| Compound | Symmetry | Case | Functional | Remark | Result | experiment |
|---|---|---|---|---|---|---|
| Ba2HfMnO6 | Fm-3m | - | HSE | not the ground state | highest spin magnetic moment among all atomic sites 2.761 μB | - |
| yttrium dialuminide | P6/mmm | (0001) biaxial strain, ε = -1% | HSE | - | mean atomic volume 20.7 A^3/atom | - |
| TiHfS3Se | P3m1 | - | HSE | - | conduction-band effective mass 0.68 m_0 | - |
| MgTi2Ir | Fm-3m | - | optB88-vdW | - | mean density of states in a window of roughly ±0.2 eV centred on EF 1.107 states/eV per atom; Fermi velocity averaged over the Fermi surface 2.039 10⁵ m/s | - |
| Sr2IrRuFe2Ge4 | C222 | - | MACE-MPA-0 (machine-learned potential) | - | aggregate shear-wave velocity VS 2.300 km s⁻¹; elastic-constant Debye temperature TD 284.1 K | - |
| ScZnAsO | P4/nmm | - | GGA-PBEsol | - | mh* (harmonic average over directions) 0.351 m_0; isotropic shear modulus μ (Hill approximation) 31.99 GPa; polycrystalline Young's modulus (Hill) 85.69 GPa; second-order elastic constant C11 200.2 GPa; second-order elastic constant C12 45.00 GPa | - |
| Ta2Mn3Si | R-3m | - | SevenNet-l3i5 (machine-learned potential) | - | second-order elastic constant C44 69.05 GPa; Poisson's ratio νH in the Hill approximation 0.361; longitudinal sound speed in the polycrystalline material 5.324 km s⁻¹; aggregate shear-wave velocity VS 2.481 km s⁻¹; elastic-constant Debye temperature TD 351.6 K | - |
| BaSrZn2SiGe | P3m1 | - | WC | - | mean atomic volume 24.7 A^3/atom | - |
| MgYCu2 | P63/mmc | - | r²SCAN | - | mean density of states in a window of roughly ±0.2 eV centred on EF 0.717 states/eV per atom | - |
| AgCuIn | I4mm | - | r²SCAN+SOC | - | theoretical electronic band gap 0.00 eV | - |
| ordered Mg0.6Hg0.4Te | R3m | - | PET-MAD-S 1.6 (machine-learned potential) | - | formation energy -0.73 eV/atom | - |
| Fe2NiGa | F-43m | on the lattice of Fe2NiSi | HSE | - | total magnetic moment per atom 1.40 μB/atom | unstrained Fe2NiGa (inverse Heusler, Hg2CuTi type, F-43m): saturation moment per atom = 1.222 μB (SQUID magnetometry) |
| Sr2Au3Si | R-3m | - | PET-OMat-S (machine-learned potential) | without LO-TO splitting | highest phonon wavenumber at q = 0 (without LO–TO splitting) 173 1/cm | - |
| NbNi3 | P6_3/mmc | - | OFR2 | doubtful: it includes the strain energy of another functional's geometry | formation energy -0.30 eV/atom | NbNi3 (δ): formation enthalpy = -130 kJ/mol |
| CaThBr6 | C2/m | - | PET-MAD-S 1.6+D3(BJ) (machine-learned potential) | - | formation energy -2.28 eV/atom | - |
| Mg4GeSe5 | I4/m | +1.5% (001) biaxial strain, out-of-plane dimension fixed | HSE | - | theoretical Eg (direct) 1.780 eV | - |